First-principles data

Within RPA@r2SCAN, CdTiN2 (No. 166) is found to have an E_f of -0.63 eV atom⁻¹. Rb2LiAlCl6 (No. 225) was studied in hybrid DFT (HSE06), where its E_f equals -1.89 eV atom⁻¹. Ta3Cu (No. 123) was studied in PET-OMat-S (machine-learned potential), where its E_f equals 0.08 eV atom⁻¹. Within DFT-LDA, CoPtSi (F-43m) is found to have an E_f of -0.58 eV atom⁻¹. Rb2Ag2TiSe4 (C222) was studied in BEEF-vdW, where its E_f equals -0.95 eV atom⁻¹. SrPbCu2O2Se2 (P3m1) was studied in DFT-LDA, where its E_f equals -1.08 eV atom⁻¹. In2Ga4As3NSb2 (No. 1) was studied in hybrid DFT (HSE06) (remark: doubtful: it includes the strain energy of another functional's geometry), where its E_f equals -0.23 eV atom⁻¹. HfNb3Zn4 (No. 139) was studied in hybrid DFT (HSE06), where its E_f equals -0.11 eV atom⁻¹. When Li2SiF6 (P321) is measured, the formation enthalpy is -2880 kJ/mol (298.15 K). Li2SiF6 (No. 162) was studied in DFT (r2SCAN), where its E_f equals -3.38 eV atom⁻¹. Within RPA@r2SCAN, SrSnS2 (No. 123) is found to have an E_f of -1.51 eV atom⁻¹. ordered Ge0.5Sn0.5S0.5Se0.5 (No. 8) was studied in vdW-DF-cx, where its E_f equals -0.50 eV atom⁻¹. Within DFT (PBEsol), Ti3FeIrGa3 (No. 174) is found to have an E_f of -0.58 eV atom⁻¹. LaRhAs (No. 109) was studied in DFT (r2SCAN), where its E_f equals -1.29 eV atom⁻¹. In experiments on MoCo3 (P63/mmc), the formation enthalpy is -21.2 kJ/mol (298 K, solid-electrolyte emf data). Within optPBE-vdW, MoCo3 (No. 59) is found to have an E_f of -0.05 eV atom⁻¹. KScSe2 (No. 164) was studied in DFT (r2SCAN), where its E_f equals -1.86 eV atom⁻¹. Ga2Al4N5P (No. 156) was studied in r2SCAN+rVV10, where its E_f equals -1.04 eV atom⁻¹. Within SevenNet-0 (machine-learned potential), KZrO3 (No. 12) is found to have an E_f of -2.47 eV atom⁻¹. Within r2SCAN+SOC, Cs3AuC4N4 (R3c) is found to have an E_f of -0.29 eV atom⁻¹. Experimentally, HfSi (Pnma) has a formation enthalpy of -34 kcal/mol (298 K, listed as formation energy). HfSi (No. 63) was studied in hybrid DFT (HSE06) (remark: doubtful: it includes the strain energy of another functional's geometry), where its E_f equals -0.87 eV atom⁻¹. Within DFT (r2SCAN), Sr2AgAs (No. 166) is found to have an E_f of -0.81 eV atom⁻¹. W2Mo2Al3Pt (No. 35) was studied in hybrid DFT (HSE06) (remark: doubtful: it includes the strain energy of another functional's geometry), where its E_f equals -0.18 eV atom⁻¹. Within rev-vdW-DF2, MgPbSn2Te4 (No. 10) is found to have an E_f of -0.44 eV atom⁻¹. Nb4ZnSnC2 (No. 187) was studied in DFT (r2SCAN), where its E_f equals -0.47 eV atom⁻¹. Within DFT (PBEsol), CsScSTe (No. 160) is found to have an E_f of -1.48 eV atom⁻¹.